Calculated properties

Within HSE06+D3(BJ), monoclinic Sn3VSSe7 [No. 8] is found to have a largest spin moment on one atom of 1.651 μB. Within DFT (LDA), a neutral vacancy on the Ga sublattice (site 6 of 7) in monoclinic Ga7P4As3 [No. 8] (42-atom cell) is found to have a largest spin moment on one atom of 0.099 μB. Within r²SCAN+D3(BJ), Sc2IrBiO8 [Cmmm] (remark: not the ground state) is found to have a largest spin moment on one atom of 0.944 μB. A thin (101)-oriented layer of Co2BaN2 (about 8 Å thick (on the ordered crystal's own axes), with Cu for the outermost Co) was studied in DFT-r2SCAN (remark: doubtful), where its largest spin moment on one atom equals 1.809 μB. Within r²SCAN+D3(BJ)-ATM, Zn-site Cu in zinc aluminate spinel (1 in 8) (remark: doubtful: the run may have ended in a false, metastable or unconverged electronic or spin state) is found to have a largest spin moment on one atom of 0.668 μB. Within DFT-HSE06, trigonal Ho2CF2 [No. 164] is found to have a largest spin moment on one atom of 3.966 μB. Within DFT-HSE06, a tetragonal PrNaO2(001) slab [No. 141] (5.4 Å film) is found to have a largest spin moment on one atom of 1.898 μB. The (110) surface of Ba2HoTaO6 [Fm-3m] (5.9 Å film) was studied in DFT-PBEsol, where its largest spin moment on one atom equals 3.776 μB. an orthorhombic CoFe4(010) slab [No. 69] (7.9 Å film) was studied in DFT-r2SCAN, where its largest spin moment on one atom equals 3.027 μB. Within PBEsol+U, orthorhombic V2MgO5 [No. 63] is found to have a largest spin moment on one atom of 0.720 μB. Within DFT-HSE06, cubic RuSc15N16 [No. 229] is found to have a largest spin moment on one atom of 0.757 μB. rhombohedral NiSc7Cl12 [No. 148] was studied in PBEsol0, where its largest spin moment on one atom equals 0.659 μB. Within DFT-PBEsol, orthorhombic Hg2Cd6PS7 [No. 38] (close pair) is found to have a largest spin moment on one atom of 0.000 μB. A neutral vacancy on the Ca sublattice in monoclinic MoCaSiO5 [No. 15] (32-atom cell) was studied in MS0, where its largest spin moment on one atom equals 1.439 μB. A neutral O interstitial in Sc3Al3WO12 [R3] (38-atom cell) was studied in DFT-r2SCAN (remark: doubtful), where its largest spin moment on one atom equals 0.764 μB. Within HISS, orthorhombic AuGdBaSe3 [No. 63] is found to have a largest spin moment on one atom of 7.020 μB. Within vdW-DF2, Cs4CrS4 [I-42m] is found to have a largest spin moment on one atom of 1.788 μB. Within HISS, the (11-20) surface of Mg2NiO3 [P-3m1] (6.0 Å film) is found to have a largest spin moment on one atom of 1.730 μB. triclinic VTaCuO6 [No. 1] was studied in MVS (remark: not the ground state), where its largest spin moment on one atom equals 0.650 μB. Within DFT-HSE06, a monoclinic Al2Ni3Co2(100) slab [No. 12] (7.5 Å film) (remark: doubtful: the cells may be in different spin or electronic states, so their differences needn't come from the stated change) is found to have a largest spin moment on one atom of 2.076 μB. Within DFT-r2SCAN, Mo substituting for Ti (site 1 of 2) in BaTiO3 [C2221] (1 in 6) (remark: doubtful) is found to have a largest spin moment on one atom of 1.066 μB. A sheet of Mn2CoO6 [P-31m] (2 layers) was studied in HSE06+D3(BJ), where its largest spin moment on one atom equals 2.807 μB. trirutile VTa2O6 was studied in SCAN+rVV10 (remark: not the ground state), where its largest spin moment on one atom equals 2.447 μB. Within DFT-r2SCAN, monoclinic IrBaO4 [No. 15] is found to have a largest spin moment on one atom of 0.487 μB. The (11-20) surface of rhombohedral potassium hexafluoroosmate(V) [No. 148] (3.8 Å film) was studied in vdW-DF-C09, where its largest spin moment on one atom equals 1.960 μB. Within DFT (LDA), orthorhombic MnMg3O4 [No. 65] is found to have a largest spin moment on one atom of 4.707 μB. Within DFT-r2SCAN, a trigonal VMnCsCl6(11-20) slab [No. 149] (9.5 Å film) is found to have a largest spin moment on one atom of 4.568 μB. Within DFT (LDA), a neutral Ga antisite on the As site in orthorhombic AlGaPAs [No. 25] (32-atom cell) is found to have a largest spin moment on one atom of 0.010 μB. Within DFT-r2SCAN, orthorhombic barium cobaltite [No. 63] is found to have a largest spin moment on one atom of 1.997 μB. Experimentally, BaCoO3 (hexagonal, chains of face-sharing CoO6 octahedra, P63/mmc) has an ordered moment of 0.53 μB (for Co, neutron powder diffraction). Within DFT-PBEsol, orthorhombic MnMgSTe [No. 26] is found to have a largest spin moment on one atom of 4.252 μB. Within DFT-PBEsol, monoclinic UNa2S3 [No. 12] is found to have a largest spin moment on one atom of 1.784 μB. cubic Sn4Cu3CaO12 [No. 204] was studied in r²SCAN+D3(BJ), where its largest spin moment on one atom equals 0.676 μB.